Simulation summary

When Pt3Cr (Pm-3m) is measured, a = 3.874 Å (quoted Cr-Cr distance along the cube edge). DFT (PBEsol) gives L12 Pt3Cr (Pm-3m) a lattice constant a of 3.862 angstrom.

Experiment gives YbP (Fm-3m) a = 5.555 Å (NaCl type). BEEF-vdW gives YbP (Fm-3m) a lattice constant a of 5.671 angstrom.

In experiments on MgSiP2 (I-42d), a = 5.721 Å (chalcopyrite, 298 K). r2SCANh gives chalcopyrite MgSiP2 a lattice constant a of 5.714 angstrom and a lattice constant c of 10.176 angstrom.

Measurements on CsIO3 (R3m) find a = 6.605 Å. PBE+D3 gives CsIO3 (R3m) a lattice constant a of 6.617 angstrom and a lattice constant c of 8.196 angstrom.